DFT results

Crystal	Space group	System	lab value	Functional	Result
VMo3	Cmmm, No. 65	(010) facet, 4.4 Å thin film	-	DFT (PBEsol)	density of electronic states g(E) within roughly 0.2 eV on either side of the Fermi level 1.118 states/eV per atom
Ti4CN3	P4/mmm, No. 123	-	-	WC	density of electronic states g(E) within roughly 0.2 eV on either side of the Fermi level 0.379 states/eV per atom
WMoS2Se2	Cm, No. 8	-	WMoS2Se2 (alloy, P63/mmc): optical gap = 1.74 eV (nanostructure, UV-Vis absorbance)	HSE06@PBE	theoretical energy band gap 1.2 eV
rock-salt rubidium hydride	-	(110) facet, 16.8 Å thin film	-	HSE06@PBE	IP 3.9 eV
Ga10P8SbAs	Pm	-	-	GFN1-xTB (tight binding)	VRH shear modulus G 35.48 GPa; E_VRH 90.31 GPa; Γ-point frequency of the computational cell's topmost phonon branch 342.3 cm-1; ΔH_mix relative to Ga5P4As (R3m) and Ga5P4Sb (R3m) -2.220 meV atom⁻¹; Poisson's ratio ν_H in the Hill approximation 0.273; empirically predicted hardness H_V 5.358 GPa
BeZn2S2Te	Imm2	(010) surface, 5.9 Å film	-	DFT (r2SCAN)	electron affinity (EA) 3.8 eV
rutile magnesium fluoride	-	(110) facet, 13.1 Å thin film	-	PBE0	IP 10.9 eV
rock-salt lithium chloride	Fm-3m, No. 225	(110) facet, 19.7 Å thin film	-	DFT (PBE)	IP 6.7 eV
HfZrO4	C2/m	-	-	rev-vdW-DF2	CBM effective mass 1.08 mₑ
CGeSi4	Imm2, No. 44	(010) facet, 3.6 Å thin film	-	DFT (PBEsol)	electron affinity (EA) 4.2 eV
Ti2CSi	Pmn21	(100) surface, 7.5 Å film	-	DFT (PBEsol)	density of electronic states g(E) within roughly 0.2 eV on either side of the Fermi level 0.477 states/eV per atom
Ti2Nb2MnFe7	P3m1, No. 156	-	-	PET-OMat-S (machine-learned potential)	formation energy from the elements -0.2 eV/atom
bismuth telluride (Bi2Te3)	R-3m, No. 166	-	formation enthalpy = -78.7 kJ/mol, or -0.163 eV/atom (hexagonal, 298 K)	PBE+D3(BJ)	formation energy from the elements -0.2 eV/atom
L12 Fe3Ni	Pm-3m	(111) surface, 8.1 Å film	-	revPBE	theoretical energy band gap 0.0 eV
TlIn	Imma, No. 74	(110) facet, 5.6 Å thin film	-	PW91	work function Φ 3.7 eV
W	Im-3m	(111) surface, 3.6 Å film	work function = 4.4 eV (single crystal, (111) face, clean surface)	DFT (PBEsol)	work function Φ 4.3 eV
L11 NiCu	-	neutral H(i), simulation box of 32 atoms	-	DFT (r2SCAN)	largest single-site spin moment (m_max) 0.334 μ_B
AgInBi	Imm2, No. 44	(010) facet, 10.6 Å thin film	-	AM05	work function Φ 4.0 eV
Ta2Nb2C3	R3m, No. 160	(11-20) facet, 7.8 Å thin film	-	MACE-MPA-0 (machine-learned potential)	γ_surf 2.8 J m⁻²
Pt2GeSi	Pmma, No. 51	(100) facet, 4.9 Å thin film	-	DFT (PBEsol)	average distance from each atom to its closest neighbor 2.442 Å; z_max − z_min of the slab's atomic positions 2.545 Å; shortest nearest-neighbor distance 2.425 Å
Zn3CdTeSe3	R3m, No. 160	-	-	DFT (r2SCAN)	CBM effective mass 0.12 mₑ
MoW2O9	P-3m1, No. 164	-	-	MACE-MPA-0 (machine-learned potential)	compression modulus 200 GPa
MgZn4S4O	Imm2, No. 44	-	-	DFT (r2SCAN)	mean clamped-ion dielectric constant 5.025; isotropically averaged refractive index n(λ → ∞) 2.242
Ti2Ni2GeSi	P21/m	(010) surface, 7.3 Å film	-	DFT-LDA	density of electronic states g(E) within roughly 0.2 eV on either side of the Fermi level 1.038 states/eV per atom